{"compound": "SrLaZnNbO6", "space_group": "F-43m", "method": "DFT (PBEsol)", "theoretical electronic band gap [eV]": 2.66}
{"compound": "Y12Co6In", "space_group": "Im-3", "method": "DFT (PBE)", "E_form [eV/atom]": -0.25}
{"compound": "CaCl2-type Br2Ca", "system": "+2.4% equibiaxial strain in (100)", "method": "MACE-MPA-0 (machine-learned potential)", "average volume per atom [Å³ per atom]": 35.2, "expt.": "unstrained Br2Ca (Pnnm): volume 32.74 Å³/atom (diffraction)"}
{"compound": "KO6Ru2Sc", "space_group": "#38", "method": "DFT (PBE)", "magnetic moment per atom [μ_B/atom]": 0.16}
{"compound": "Al2LuO6Y", "space_group": "#123", "system": "at p = 1.5 GPa", "method": "DFT (PBE)", "theoretical lowest direct bandgap [eV]": 3.653}
{"compound": "CdLi2Pb", "space_group": "#225", "method": "r2SCAN meta-GGA", "E_form [eV/atom]": -0.29}
{"compound": "InGaSSe", "space_group": "P-6m2", "system": "+1.5% biaxial strain in the (0001) plane", "method": "PBE+D3(BJ)", "(0001) out-of-plane strain [%]": -1.112}
{"compound": "Al5InN6", "space_group": "#164", "system": "shear strain of +5.4% between the [1-100] and [0001] directions", "method": "DFT-LDA", "⟨dNN⟩ [Å]": 2.016, "shortest N–X distance (X in the first shell) [Å]": 1.986, "maximum first-shell bond length around nitrogen [Å]": 2.313}
{"compound": "Te5Tl2", "space_group": "#87", "method": "r2SCAN+D4", "remark": "without LO-TO splitting", "highest optical phonon frequency at Γ [cm^-1]": 157}
{"compound": "AlN5Sc3Y", "space_group": "#160", "method": "DFT (PBE)", "Voigt–Reuss–Hill shear modulus [GPa]": 128.3, "E_Hill [GPa]": 315.1, "elastic stiffness constant C11 [GPa]": 369.9, "elastic stiffness constant C12 [GPa]": 118.0, "elastic stiffness constant C13 [GPa]": 86.70, "elastic stiffness constant C33 [GPa]": 417.1}
{"compound": "B2NP", "space_group": "#187", "system": "at p = 2 GPa", "method": "BLYP+D3(BJ)", "reciprocal of the direction-averaged inverse hole effective mass [m₀]": 0.122}
{"compound": "Cr2CoGa", "space_group": "Fm-3m", "method": "optB88-vdW", "magnetic moment per atom [μ_B/atom]": 1.45}
{"compound": "NbP2Ta", "space_group": "#1", "method": "DFT (PBE)", "E − E(C2 ordering) [meV atom⁻¹]": -0.246}
{"compound": "Cl6Cs2LiLu", "space_group": "#225", "method": "HSE06@PBE", "theoretical electronic band gap [eV]": 6.88}
{"compound": "C5GeSi6", "space_group": "#157", "system": "+3% strain along the [11-20] axis, no transverse cell relaxation", "method": "PBE+D3", "theoretical electronic band gap [eV]": 1.25}
{"compound": "NiO3Zn2", "space_group": "#164", "method": "rigid-ion Morse (force field)", "elastic stiffness constant C44 [GPa]": 110.6, "largest normal-mode wavenumber at the simulation cell's Brillouin-zone center [cm^-1]": 723.5, "Poisson's ratio from the Hill-averaged bulk and shear moduli": 0.251, "polycrystalline longitudinal sound velocity [km s⁻¹]": 6.905, "vt (polycrystal) [km s⁻¹]": 3.982, "Debye temperature from elastic constants [K]": 630.5}
{"compound": "Mg2S4SeZn3", "space_group": "#160", "method": "DFT (PBE)", "average volume per atom [Å³ per atom]": 22.0}
{"compound": "α-Tl", "method": "WC", "DOS within ~0.2 eV of EF [states/eV per atom]": 0.409}
{"compound": "Mo3S3Se3Te2W", "space_group": "#6", "system": "+4.5% equibiaxial strain in (001)", "method": "DFT-LDA", "theoretical electronic band gap [eV]": 0.00}
{"compound": "PbSnTe2", "space_group": "Pmma", "system": "-1% biaxial strain in the (001) plane", "method": "r2SCAN meta-GGA", "average volume per atom [Å³ per atom]": 34.0}
{"compound": "pyrite-type P2Pt", "system": "biaxially strained by +3% in the (001) plane, cell otherwise fixed", "method": "DFT (PBEsol)", "⟨dNN⟩ [Å]": 2.284, "shortest P–X distance (X in the first shell) [Å]": 2.220, "maximum first-shell bond length around phosphorus [Å]": 2.452}
{"compound": "Al6As8BGa", "space_group": "#111", "method": "DFT (PBE)", "average volume per atom [Å³ per atom]": 22.2}
{"compound": "FeMnNi2P2", "space_group": "#31", "system": "-2% uniaxial strain parallel to [100]", "method": "DFT (PBE)", "cell parameter a [Å]": 3.424, "cell length b [Å]": 5.727, "length of lattice vector c [Å]": 6.776, "density [g/cc]": 7.252, "⟨dNN⟩ [Å]": 2.224, "shortest Mn–X distance (X in the first shell) [Å]": 2.308}
{"compound": "SiTh", "space_group": "#194", "system": "+3% strain along the [0001] axis, no transverse cell relaxation", "method": "PET-OMat-S (machine-learned potential)", "remark": "without LO-TO splitting", "highest optical phonon frequency at Γ [cm^-1]": 254}